Computed values

LDA+U run on NaKNiF4 (I4mm), -2.4% biaxial strain in the (001) plane finished: net magnetic moment = 0.3 μB/atom
r2SCAN run on rock salt zirconium(III) nitride finished: volume = 12 Å³/atom; vs experiment: volume 11.99 Å³/atom (diffraction)
PBE run on In3Al4P3As4 (R3m, #160) (remark: doubtful: it includes the strain energy of another functional's geometry) finished: formation energy = -0.4 eV/atom
GW (G₀W₀@PBE) run on carbon (Fd-3m, #227), +3% biaxial strain in the (001) plane finished: calculated smallest direct gap = 6.557 eV; vs experiment: unstrained C (diamond, Fd-3m): smallest direct gap 7.3 eV (Γ25'v to Γ15c)
PBE+D3(BJ) run on gamma-CuI (F-43m), started as zinc blende finished: volume = 27 Å³/atom; vs experiment: volume 27.74 Å³/atom (diffraction)
GFN1-xTB (tight binding) run on Sn2Ge5Si (Fmm2) finished: energy relative to the I-4 order = 17.88 meV/atom
PET-MAD-S 1.6+D3(BJ) (machine-learned potential) run on HfPdSi (Pnma, #62), at 10 GPa finished: volume = 15 Å³/atom; vs experiment: HfPdSi (Pnma) at ambient pressure: volume 16.05 Å³/atom (diffraction)
PBE run on Cs2RbBr3 (I4/mmm) finished: bulk modulus = 11 GPa
HSE06@PBE run on 4H-zinc monosulfide, +1.5% biaxial strain in the (0001) plane finished: calculated band gap = 3.2 eV; vs experiment: unstrained ZnS (4H, P63mc): band gap 3.85 eV
GW (G₀W₀@PBE) run on barium dichloride (P-3m1, #164) finished: calculated band gap = 7.3 eV
PBEsol+D3(BJ) run on tetragonal tin monophosphide finished: density of states within about 0.2 eV of the Fermi level = 0.259 states/eV per atom, mean Fermi velocity = 13.19 10⁵ m/s
WC run on cobalt monosilicide (Fm-3m, #225) (remark: doubtful: it includes the strain energy of another functional's geometry) finished: energy relative to the P213 structure = 732.1 meV/atom
PBE run on GeTiO4 (P21/c) finished: density = 4.990 g/cm³, mean distance to the nearest neighbour = 1.921 Å, lattice constant a = 5.440 Å, lattice constant b = 4.548 Å, lattice constant c = 5.418 Å, β of the conventional cell = 113.7 °
LDA run on Cd3Pr (R-3m, #166), +2% biaxial strain in the (0001) plane, other dimensions held (remark: doubtful) finished: density of states within about 0.4 eV of the Fermi level = 2.352 states/eV per atom
PBEsol+U run on Cd2AlO4 (Fd-3m) finished: calculated band gap = 0.0 eV
PBE run on Mg2TiGeO6 (R3, #146) finished: hole mass (harmonic mean over directions) = 1.634 m_e
LDA run on rock-salt TaC (Fm-3m) finished: density of states within about 0.2 eV of the Fermi level = 0.309 states/eV per atom, mean Fermi velocity = 9.652 10⁵ m/s
PBE run on HfMnW (Imma, #74) finished: density of states within about 0.2 eV of the Fermi level = 0.668 states/eV per atom, spin polarisation near the Fermi level = 20.63 %, largest spin moment on one atom = 1.084 μB
MACE-MPA-0 (machine-learned potential) run on ordered LiTa0.5Nb0.5O3 (C2, #5) finished: volume = 13 Å³/atom
PBE run on V2O3 (Pnma) finished: formation energy = -2.1 eV/atom; vs experiment: V2O3 (hexagonal, R-3c): formation enthalpy -1218.8 kJ/mol (298 K)
PBEsol run on Ga3PAs2 (P3m1, #156), P3m1 order with 17% unlike pairs finished: energy relative to the P3m1 order with 33% unlike pairs = 0.001 meV/atom
HSE06@PBE run on ordered Cd0.25Mg0.5Zn0.25Te (P-42m, #111), +2% uniaxial strain along [100] finished: calculated band gap = 2.3 eV
vdW-DF-cx run on ScAlTe2H2 (Pmm2, #25), at 12 GPa finished: density of states within about 0.2 eV of the Fermi level = 0.176 states/eV per atom
MACE-MPA-0 (machine-learned potential) run on ScInGa2O6 (R3, #146), R3 order with 100% unlike pairs finished: energy relative to the R3 order with 54% unlike pairs = -11.35 meV/atom